{"formula": "tetragonal HfTaN", "sg": "P4/nmm", "xc": "GGA-PBE", "remark": "without LO-TO splitting", "highest phonon wavenumber at q = 0 (without LO–TO splitting) [cm⁻¹]": 492}
{"formula": "hexagonal tin antimonide", "sg": "P6/mmm", "case": "under 3 GPa pressure", "xc": "DFT-LDA", "remark": "without LO-TO splitting", "highest phonon wavenumber at q = 0 (without LO–TO splitting) [cm⁻¹]": 150}
{"formula": "alpha-quartz silica", "sg": "P3121", "case": "-1.2% (0001) biaxial strain", "xc": "GGA-PBEsol", "remark": "without LO-TO splitting", "highest phonon wavenumber at q = 0 (without LO–TO splitting) [cm⁻¹]": 1137, "measured": "unstrained SiO2 (P3221): highest zone-centre phonon = 1157 cm⁻¹ (1.5 K, infrared reflectivity fit)"}
{"formula": "ZrSnTe4", "case": "sheet", "xc": "GGA-PBE", "remark": "without LO-TO splitting", "highest phonon wavenumber at q = 0 (without LO–TO splitting) [cm⁻¹]": 183}
{"formula": "cubic lithium bismuthide", "sg": "Fm-3m", "case": "-1.2% (001) biaxial strain", "xc": "PBE+D3(BJ)", "remark": "without LO-TO splitting", "highest phonon wavenumber at q = 0 (without LO–TO splitting) [cm⁻¹]": 351}
{"formula": "Li2ClF", "sg": "P4/mmm", "xc": "revTPSS", "remark": "without LO-TO splitting", "highest phonon wavenumber at q = 0 (without LO–TO splitting) [cm⁻¹]": 497}
{"formula": "BiHfCl", "case": "2D slab, biaxial strain ε_∥ = +2%", "xc": "PET-OMat-S (machine-learned potential)", "remark": "without LO-TO splitting", "highest phonon wavenumber at q = 0 (without LO–TO splitting) [cm⁻¹]": 263}
{"formula": "rhombohedral Ga2Se2Te", "sg": "R3m", "xc": "optB88-vdW", "remark": "without LO-TO splitting", "highest phonon wavenumber at q = 0 (without LO–TO splitting) [cm⁻¹]": 224}
{"formula": "trigonal ordered CuS0.75Se0.25", "sg": "P3m1", "xc": "PET-OMAD-S (machine-learned potential)", "remark": "without LO-TO splitting", "highest phonon wavenumber at q = 0 (without LO–TO splitting) [cm⁻¹]": 332}
{"formula": "tetragonal HfTiCN", "sg": "P4/mmm", "case": "uniaxial strain ∥ [001]: +1.6%, transverse dimensions constant", "xc": "GGA-PBEsol", "remark": "without LO-TO splitting", "highest phonon wavenumber at q = 0 (without LO–TO splitting) [cm⁻¹]": 615}
{"formula": "hexagonal ordered Ta0.5Nb0.5N", "sg": "P-6m2", "case": "+2% (11-20) biaxial strain", "xc": "GGA-PBE", "remark": "without LO-TO splitting", "highest phonon wavenumber at q = 0 (without LO–TO splitting) [cm⁻¹]": 604}
{"formula": "RbInCuN2", "sg": "P-4m2", "xc": "SevenNet-0 (machine-learned potential)", "remark": "without LO-TO splitting", "highest phonon wavenumber at q = 0 (without LO–TO splitting) [cm⁻¹]": 464}